monoclinic Sr₂ErNbO₆ (C2/m), (311̄) slab by DFT (r2SCAN) (remark: perhaps lowered by a distortion) => surface energy 1.18 J/m2
hexagonal Zr₂PbN (P6₃/mmc), (0001) slab by DFT (r2SCAN) => surface energy 1.24 J/m2
PbSb2O6-type nickel antimonate by r²SCAN+U => density 6.42 g/cm³, energy above competing phases 98 meV/atom
chalcopyrite cadmium tin phosphide by r²SCAN+rVV10 => bulk modulus 68 GPa
TlBa2AlS4 (Pnma) by r²SCAN+rVV10 => volume 27.4 Å³/atom
tetragonal CaSnSe₂ (I4₁/amd), (001) slab by r²SCAN+rVV10 => surface energy 0.43 J/m2
Ba2Ti3TaAs4O2 (Pmmm) by DFT (r2SCAN) => formation energy -1.69 eV/atom
triclinic VW₁₁O₃₃ (P1) by DFT (r2SCAN) => calculated band gap 0.00 eV
tetragonal BaLaPd₄Ge₂Si₂ (P4/mmm) by DFT (r2SCAN) => volume 20.1 Å³/atom
hexagonal LaAlSi (P6̄m2) by DFT (r2SCAN) => formation energy -0.73 eV/atom
NbCl4 (I4/mmm) by r²SCAN+rVV10 => density 2.88 g/cm³, energy above competing phases 88 meV/atom, cohesive energy 3.93 eV/atom [expt.: NbCl4 (monoclinic, C2/m): density = 3.2 g/cm³ (298 K)]
orthorhombic Bi₂HgO₂SeS (Pmm2) by hybrid DFT (HSE06) => calculated band gap 0.95 eV
soda niter (sodium nitrate) by r²SCAN+rVV10 => volume 11.8 Å³/atom [expt.: volume = 12.28 Å³/atom (diffraction)]
orthorhombic ScPtGa₂ (Cmcm), (112) slab by DFT (r2SCAN) => work function 4.22 eV
tetragonal Zr₄Si₄As₂SeS (P4mm) by DFT (r2SCAN) => formation energy -1.05 eV/atom
orthorhombic Pb₂InTe₂Br (Immm) by hybrid DFT (HSE06) => calculated least direct gap 0.61 eV
WFeSi (Ama2), interstitial H by DFT (r2SCAN) => binding energy of one added H atom -0.84 eV, volume that one added H atom takes up 2.3 Å³, change of the cell's net moment with one H atom added 0.56 μB
LiGdSi2N4 (Pc) by DFT (r2SCAN) (remark: the magnetic order is undecided) => largest atomic moment 6.86 μB, magnetisation 0.00 T, lead of parallel spins over the best other order 0.0 meV per magnetic atom
rhombohedral Sc₁₅Hf₇Al₁₃C₂₈ (R3) by DFT (r2SCAN) => shear modulus 123 GPa, Young's modulus 299 GPa
tetragonal Ba₃In₂O₆ (I4/mmm) by DFT (r2SCAN) => volume 17.4 Å³/atom [expt.: volume = 17.33 Å³/atom (diffraction)]
YbHf6O10N2 (P1) by r²SCANh => calculated band gap 1.33 eV
trigonal Li₃Ga₂N₃ (P3m1), (112̄0) slab by DFT (r2SCAN) => surface energy 1.50 J/m2
monoclinic Rb₃Gd₂ScO₆ (C2/m) by r²SCAN+rVV10 => density 6.00 g/cm³, energy above competing phases 17 meV/atom, cohesive energy 5.64 eV/atom
triclinic KLiCuPO₄ (P1) by derived from HSE06, and from the study of self-trapping (r²SCAN, with the carrier's self-interaction removed), with any spin-orbit correction => calculated band gap, with any spin-orbit shift, less the depth of the self-trapped hole's level 1.20 eV